First-principles data

We ran GFN1-xTB (tight binding) on 27R-SiC in R3m (+1% biaxial strain in the (0001) plane) and found that its theoretical direct gap Eg,dir is 3.073 eV. When unstrained SiC (3C, F-43m) is measured, the smallest direct gap is 5.8 eV (X5v-X1c critical point transition, assigned with band calculation, reflectivity).

We ran GW (G0W0 from PBE) on ZrO2 (zirconia) in P4_2/nmc, No. 137 (biaxial ε∥ = +3%, (001) plane) and found that its theoretical direct gap Eg,dir is 4.958 eV. Experiment gives ZrO2 (tetragonal, P42/nmc) a smallest direct gap of 5.87 eV (film, nanostructure, 5 nm layers in Al2O3 nanolaminate, Al2O3 absorption subtracted, optical transmission and reflection).

When CdSnO3 (cadmium metastannate) in R32, No. 155 (biaxial ε∥ = -3%, (0001) plane) is calculated with HSE06, the theoretical direct gap Eg,dir is 2.207 eV. Experiment gives unstrained CdSnO3 (Pnma) a band gap of 3.0 eV (powder).

We ran PBEsol on SeSnO4 in Cmmm, No. 65 and found that its theoretical direct gap Eg,dir is 1.536 eV.

We ran HSE06@PBE on an ultrathin sheet of WSSe and found that its theoretical direct gap Eg,dir is 2.259 eV.

We ran HSE06 on TiSiC2 in P6_3mc, No. 186 ((0001) in-plane biaxial strain of +2%, no out-of-plane cell relaxation) and found that its theoretical direct gap Eg,dir is 1.915 eV.

We ran AM05 on ordered ZrSi0.5Ge1.5N4 in Cm, No. 8 and found that its theoretical direct gap Eg,dir is 0.908 eV.

We ran GLLB-SC on InGaO3 in R32, No. 155 ((10-10) in-plane biaxial strain of -2.25%, no out-of-plane cell relaxation) and found that its theoretical direct gap Eg,dir is 3.666 eV. Experiment gives unstrained InGaO3 (β-Ga2O3 type, C2/m) a band gap of 3.3 eV (approximate).

We ran PBE on CdHg5Te6 in C2 (+1% biaxial strain in the (001) plane) and found that its theoretical direct gap Eg,dir is 0.720 eV.

When ordered In0.75Ga0.25P in P-43m, No. 215 (ε_[110] = -2%, uniaxial) is calculated with r2SCAN, the theoretical direct gap Eg,dir is 1.000 eV. Experimentally, In0.75Ga0.25P (P63mc) has a band gap of 1.6 eV (nanostructure, 10 K, photoluminescence assigned to band-to-band emission).

When zinc-blende ZnS in F-43m (-2.4% uniaxial strain along [110], other dimensions held) is calculated with HSE06@PBE, the theoretical direct gap Eg,dir is 3.159 eV. As measured, unstrained ZnS (zincblende, F-43m) has a band gap of 3.68 eV (300 K).

When InScO3 in P6_3/mmc, No. 194 (biaxial ε∥ = +1.5%, (0001) plane) is calculated with HSE06, the theoretical direct gap Eg,dir is 3.792 eV.

We ran HSE06@PBE on PbBeS2 in P3m1, No. 156 and found that its theoretical direct gap Eg,dir is 1.750 eV.

When t-hafnium oxide is calculated with revPBE, the theoretical direct gap Eg,dir is 4.683 eV. Experimentally, HfO2 (phase not stated) has a smallest direct gap of 5.9 eV.

When InBNP in R3m, No. 160 is calculated with LDA, the theoretical direct gap Eg,dir is 0.162 eV.

When In2PAs in P-4m2 is calculated with HSE06, the theoretical direct gap Eg,dir is 0.963 eV.

We ran GW (G0W0 from PBE) on ε-FeSi in P213 (at 4 GPa) (remark: doubtful: the step to a band edge, which was taken from another method's bands, may not hold here) and found that its theoretical direct gap Eg,dir is 0.202 eV. In experiments on FeSi (cubic FeSi (B20), P213) at ambient pressure, the smallest direct gap is 0.07 eV (single crystal, 7 K, spectroscopic ellipsometry).

When AlN in P-6m2 (started as WC type) is calculated with HSE06, the theoretical direct gap Eg,dir is 2.774 eV. Experiment gives AlN (F-43m) a smallest direct gap of 5.93 eV (film, spectroscopic ellipsometry).

We ran HSE06@PBE on ordered Sn0.125Ge0.125Si0.75 in P-42m, No. 111 (ε_[110] = +0.75%, uniaxial) and found that its theoretical direct gap Eg,dir is 0.663 eV.

When a sheet of Al2TeSe (+1% biaxial strain in its plane) is calculated with PBE0@PBE, the theoretical direct gap Eg,dir is 3.169 eV.

When WCrS4 in P-6m2 is calculated with PBE (remark: doubtful: the gap is so narrow that the bands may be crossed or inverted), the theoretical direct gap Eg,dir is 0.473 eV.

We ran LDA on ordered Sc0.5Al0.5BN2 in Pm, No. 6 and found that its theoretical direct gap Eg,dir is 1.817 eV.

When an ultrathin sheet of ordered AlSe0.5S0.5 is calculated with PBEsol, the theoretical direct gap Eg,dir is 2.618 eV.

We ran LDA on SnCd3Hf4O12 in Im-3, No. 204 and found that its theoretical direct gap Eg,dir is 3.550 eV.

We ran GW (G0W0 from PBE) on zinc-blende Si0.5Ge0.5 (ε_[111] = -2%, uniaxial) and found that its theoretical direct gap Eg,dir is 2.368 eV.

When ordered W0.5Mo0.5Te2 in P-6m2, No. 187 (biaxial ε∥ = -1.5%, (0001) plane) is calculated with HSE06@PBE, the theoretical direct gap Eg,dir is 1.606 eV.

When WTeO6 in R-3 is calculated with PBE, the theoretical direct gap Eg,dir is 2.152 eV.

When cubic cadmium peroxide is calculated with HSE06@PBE, the theoretical direct gap Eg,dir is 3.084 eV.

We ran GLLB-SC on InPS4 in I-4, No. 82 (biaxial ε∥ = +1.5%, (100) plane) and found that its theoretical direct gap Eg,dir is 4.140 eV. In experiments on unstrained InPS4 (I-4), the band gap is 3.44 eV.

When anatase titanium dioxide is calculated with GW (G0W0 from PBEsol), the theoretical direct gap Eg,dir is 3.961 eV. When it is measured, the smallest direct gap is 3.5 eV (anatase).

When PbSi5C6 in P3m1, No. 156 is calculated with GFN1-xTB (tight binding), the theoretical direct gap Eg,dir is 2.531 eV.

We ran AM05 on BeLa3PS4 in P-43m, No. 215 (biaxial ε∥ = +3.6%, (111) plane) and found that its theoretical direct gap Eg,dir is 1.506 eV.